Calculated properties

rev-vdW-DF2 gives wurtzite CdSe (P63mc) (+2% uniaxial strain along [0001]) (remark: without LO-TO splitting) a highest Γ-point phonon frequency of 172 cm⁻¹.
PET-OMAD-S (machine-learned potential) gives CaGa2Se4 (I-4) (remark: without LO-TO splitting) a highest Γ-point phonon frequency of 259 cm⁻¹.
MACE-MPA-0+D3(BJ) (machine-learned potential) predicts that YInN2 (P-4m2, No. 115) (remark: without LO-TO splitting) has a highest Γ-point phonon frequency of 561 cm⁻¹.
MACE-MPA-0 (machine-learned potential) predicts that ScSi2NbO8 (I-4m2, No. 119) (remark: without LO-TO splitting) has a highest Γ-point phonon frequency of 977 cm⁻¹.
PBE predicts that ordered Mg0.5Cd0.5S0.5Te0.5 (P3m1, No. 156) ((0001)-plane biaxial strain: +3%) (remark: without LO-TO splitting) has a highest Γ-point phonon frequency of 327 cm⁻¹.
PBEsol predicts that rock-salt zirconium nitride (Fm-3m, No. 225) (remark: without LO-TO splitting) has a highest Γ-point phonon frequency of 501 cm⁻¹.
In experiments on InSb (F-43m), the highest zone-centre phonon is 179.5 cm⁻¹ (300 K, THz-TDS and far-FTIR reflectivity). BLYP predicts that wurtzite indium antimonide (remark: without LO-TO splitting) has a highest Γ-point phonon frequency of 154 cm⁻¹.
In experiments on InN (F-43m), the highest zone-centre phonon is 457 cm⁻¹ (film, Raman scattering). LAK predicts that wurtzite indium nitride (remark: without LO-TO splitting) has a highest Γ-point phonon frequency of 565 cm⁻¹.
In the lab, CoSi (P213) shows a highest zone-centre phonon of 420 cm⁻¹ (single crystal, infrared reflectivity). GFN1-xTB (tight binding) predicts that B20 cobalt monosilicide (remark: without LO-TO splitting) has a highest Γ-point phonon frequency of 412 cm⁻¹.
r2SCAN predicts that a sheet of NbSe2 (remark: without LO-TO splitting) has a highest Γ-point phonon frequency of 292 cm⁻¹.
When unstrained Ge (4-layer polytype, P63/mmc) is measured, the highest zone-centre phonon is 299 cm⁻¹ (powder, Raman). PBEsol predicts that hexagonal-diamond germanium ((0001)-plane biaxial strain: -2.4%) (remark: without LO-TO splitting) has a highest Γ-point phonon frequency of 301 cm⁻¹.
PBEsol predicts that InGaO3 (R3c, No. 161) ((0001)-plane biaxial strain: -3%) (remark: without LO-TO splitting) has a highest Γ-point phonon frequency of 671 cm⁻¹.
SevenNet-0 (machine-learned potential) gives ordered Cs0.75Rb1.25O (R3m, No. 160) (remark: doubtful: it relaxed to a cell whose proportions differ from the given one's by over 8%; without LO-TO splitting) a highest Γ-point phonon frequency of 255 cm⁻¹.
PBE+D3(BJ) gives InGaSe2 (P63mc) (-0.5% biaxial strain in the (0001) plane) (remark: without LO-TO splitting) a highest Γ-point phonon frequency of 272 cm⁻¹.
PBE+D3(BJ) gives B4NPAs2 (Pmm2, No. 25) (remark: without LO-TO splitting) a highest Γ-point phonon frequency of 1108 cm⁻¹.
r2SCAN gives ordered Hf0.75Zr0.25O2 (P-42m, No. 111) (remark: without LO-TO splitting) a highest Γ-point phonon frequency of 729 cm⁻¹.